First-principles data

| Crystal | Space group | Case | Functional | Remark | Volume [Å³/atom] | lab value |
|---|---|---|---|---|---|---|
| Zn2BiSbO6 | R-3 | - | PBEsol+U+D3(BJ) | - | 12.9 | - |
| LiAgTa2O6 | R3 | - | MACE-MPA-0+D3(BJ) (machine-learned potential) | - | 11.6 | - |
| Al2PAs | Pmc21 | - | r2SCAN | - | 21.6 | - |
| Ba2CuO2F | R-3m | - | r2SCAN | - | 21.5 | - |
| V2PdAsS4 | P-3m1 | - | PET-MAD-S 1.6 (machine-learned potential) | - | 16.6 | - |
| YScSn | P4/nmm | - | r2SCAN | - | 26.5 | - |
| Rh2Al3 | I4/mmm | - | PBEsol | - | 13.7 | - |
| CaCd2ZnSe4 | R3m | at 4 GPa | rev-vdW-DF2 | - | 26.8 | - |
| Ni5AuSn6 | R-3 | at 8 GPa | r2SCAN | - | 16.9 | - |
| TlGaSSe | P63mc | +2.4% biaxial strain in the (0001) plane | rVV10 | - | 27.9 | - |
| BeCd3Se2Te2 | Cmm2 | - | PET-OMAD-S (machine-learned potential) | - | 27.7 | - |
| rock-salt SrTe | Fm-3m | - | r2SCAN | - | 37.8 | - |
| Pt5Zn | C2/m | - | MACE-MPA-0 (machine-learned potential) | - | 15.3 | - |
| Ta2Nb | I4/mmm | - | HSE06 | - | 18.0 | - |
| ZnAu2Sn | Fm-3m | - | PET-OMat-S (machine-learned potential) | - | 19.6 | - |
| InGa2AlP4 | P-4m2 | +1% biaxial strain in the (001) plane | optB86b-vdW | - | 22.0 | - |
| Ta2Mo3VC3 | P3m1 | - | r²SCAN+D3(BJ) | - | 12.5 | - |
| Nb2O5 | C2/m | +0.8% uniaxial strain along [100] | r²SCAN+rVV10 | doubtful: it relaxed to a cell whose proportions differ from the given one's by over 8% | 16.6 | unstrained Nb2O5 (C2/m): volume 14.64 Å³/atom (diffraction) |
| Cs2ThBr5I | I4mm | -1.6% uniaxial strain along [100] | HSE06 | - | 43.7 | - |
| Sr2MgMoO6 | I4/m | - | HSE06 | - | 12.2 | Sr2MgMoO6 (P-1): volume 12.29 Å³/atom (diffraction) |
| SnSi4C | Cm | - | PBEsol | - | 18.4 | - |
| ZrNiAgAl | P-3m1 | - | PBEsol | - | 16.2 | - |
| Y3SbTe2 | Immm | - | PBEsol | - | 28.3 | - |
| TiTaHfRu3 | P3m1 | - | r2SCAN | - | 15.7 | - |